Calculated properties

Crystal; Space group; Case; Functional; Remark; Result; experiment
monoclinic TiGe₃O₈; C2/m; +2% biaxial strain in the (010) plane; r²SCAN; -; "lattice constant a 9.092 Å; lattice constant b 5.746 Å; lattice constant c 4.550 Å; density 5.501 g/cm³; mean distance to the nearest neighbour 1.890 Å; shortest distance from O to its first shell of neighbours 1.874 Å"; -
orthorhombic BiAg₅S₄Cl₂; Amm2; -; PBEsol; -; energy of formation -0.17 eV/atom; -
hexagonal MoW₃Se₈; P-6m2; +1.5% uniaxial strain along [1-100]; rev-vdW-DF2; -; "energy relative to the unstrained cell 2.477 meV/atom; uniaxial stress, positive in tension 2.585 GPa"; -
orthorhombic TiWO₄; Cmmm; -; PBE; -; volume 11.1 Å³/atom; -
cubic TaPb₂ScO₆; Fm-3m; -; PBE; -; calculated band gap 2.59 eV; -
orthorhombic RuTaO₄; Cmmm; -; PBE; -; "density of states within about 0.2 eV of the Fermi level 0.616 states/eV per atom; spin polarisation near the Fermi level -25.95 %; largest spin moment on one atom 0.327 μB"; -
cubic Mn₃S₄; Fd-3m; -; PBE; not the ground state; "density 3.747 g/cm³; mean distance to the nearest neighbour 2.379 Å; lattice constant a 10.13 Å; mean distance from the Mn site to its first shell of neighbours 2.420 Å"; -
cubic VS₂; Pa-3; +2% biaxial strain in the (001) plane; PBEsol; -; "density 3.895 g/cm³; mean distance to the nearest neighbour 2.384 Å; shortest distance from S to its first shell of neighbours 2.384 Å; longest distance from S to its first shell of neighbours 2.691 Å; strain normal to the (001) plane -1.300 %"; -
pyrochlore In₂Ge₂O₇; -; -2% biaxial strain in the (001) plane; PET-OMat-S (machine-learned potential); -; "energy relative to the unstrained cell 11.21 meV/atom; mean in-plane stress, positive in tension -8.440 GPa"; -
wurtzite InSb; P63mc; +2.4% uniaxial strain along [11-20]; PBE; -; volume 36.9 Å³/atom; unstrained InSb (F-43m): volume = 34.12 Å³/atom (diffraction)
monoclinic GeSi₃C₃Sn; Cm; -0.5% biaxial strain in the (100) plane; PBE+D3(BJ); -; calculated band gap 0.00 eV; -
monoclinic Sn₈S₃Se₃Te₂; Pm; on the lattice of Ge8S3Se3Te2; rev-vdW-DF2; -; calculated band gap 0.00 eV; -
trigonal Zn₅Cd₃S₈; P3m1; -; PBEsol; without LO-TO splitting; top optical phonon 340 cm-1; -
Cu2Ag5In3; Pm; at 3 GPa; PBE; -; "longest distance from Cu to its first shell of neighbours 3.054 Å; change in volume -4.077 %"; -
orthorhombic InSc₃YN₅; Imm2; -; PBE; -; volume 12.5 Å³/atom; -
PtNbS₄; -; atomically thin sheet, +4.8% biaxial strain in its plane; PBE; doubtful: the average over energy may be far from the value at the Fermi level itself, and can even change the other way; density of states within about 0.2 eV of the Fermi level 0.561 states/eV per atom; -
AlN; -; -2% biaxial strain in the (0001) plane; PBE; -; strain normal to the (0001) plane 1.051 %; -
BiSbCl₆; -; atomically thin sheet; PBEsol; -; energy of formation -0.97 eV/atom; -
cubic SnSe₂O₆; Pa-3; -1.5% uniaxial strain along [001]; PBEsol; -; calculated band gap 2.91 eV; -
hexagonal NiMnP; P-62m; +1.6% biaxial strain in the (11-20) plane, other dimensions held; PET-OMat-S (machine-learned potential); -; "energy relative to the unstrained cell 5.411 meV/atom; mean in-plane stress, positive in tension 4.455 GPa"; -
Mn4GaAlC2; P-6m2; -; PBEsol; -; net moment 0.79 μB/atom; -
paraelectric NbLiO₃; R-3c; -1.5% biaxial strain in the (11-20) plane, other dimensions held; PBEsol; -; calculated band gap 2.61 eV; unstrained NbLiO3 (R3c): optical gap = 3.78 eV
rock-salt InN; Fm-3m; -; LDA; -; volume 12.4 Å³/atom; InN (P63mc): volume = 15.39 Å³/atom (diffraction)
2H β-GaSe; -; at 0.5 GPa; r2SCAN+D3(BJ); -; calculated smallest direct gap 1.367 eV; GaSe (P63/mmc) at ambient pressure: smallest direct gap = 1.97 eV (powder, diffuse reflectance)
tetragonal NbP; I4₁md; -; PBE; -; bulk modulus 188 GPa; bulk modulus = 207 GPa (synchrotron XRD in a diamond anvil cell)
orthorhombic MoW₂NbSe₈; Pmm2; -; PBE+D3(BJ); -; energy of formation -0.66 eV/atom; -
rhombohedral Mn₃TeO₆; R-3; +2% biaxial strain in the (0001) plane; PBE; not the ground state; strain normal to the (0001) plane -2.143 %; -
trigonal In₄PAsSb₂; P3m1; -; PBE; -; volume 31.8 Å³/atom; -
orthorhombic TiZrO₄; Pmn2₁; +2% biaxial strain in the (001) plane; PBE; doubtful; hole mass (harmonic mean over directions) 2.526 m_e; -
hexagonal AlB₂N₃; P6₃mc; +0.5% biaxial strain in the (0001) plane; PET-MAD-S 1.6 (machine-learned potential); -; "energy relative to the unstrained cell 0.821 meV/atom; mean in-plane stress, positive in tension 3.516 GPa"; -
hexagonal CrN; P6₃/mmc; -; PBEsol; -; density of states within about 0.2 eV of the Fermi level 0.711 states/eV per atom; -
monoclinic Ti₃HfO₈; P2/m; -1.5% biaxial strain in the (100) plane; LDA; doubtful; mean electron mass 0.88 m_e; -